GaAlAs2 (Pmn21) | PBE | bulk modulus: 64 GPa
Hf2NbC2N (P3m1) | PET-MAD-S 1.6 (machine-learned potential) | bulk modulus: 240 GPa
Zn4TeSe2S (P-42m) | Stillinger-Weber (force field) | bulk modulus: 76 GPa
wurtzite cadmium selenide | LDA | bulk modulus: 58 GPa [expt.: bulk modulus 53 GPa (wurtzite)]
MgZnSe2 (P3m1) | PBEsol | bulk modulus: 55 GPa
Co (Fm-3m) | SevenNet-0 (machine-learned potential) | bulk modulus: 123 GPa [expt.: bulk modulus 182 GPa (300 K)]
GaAl2As2Sb (Imm2) | PBEsol | bulk modulus: 65 GPa
BaH2 (Pnma) | MACE-MPA-0 (machine-learned potential) | bulk modulus: 36 GPa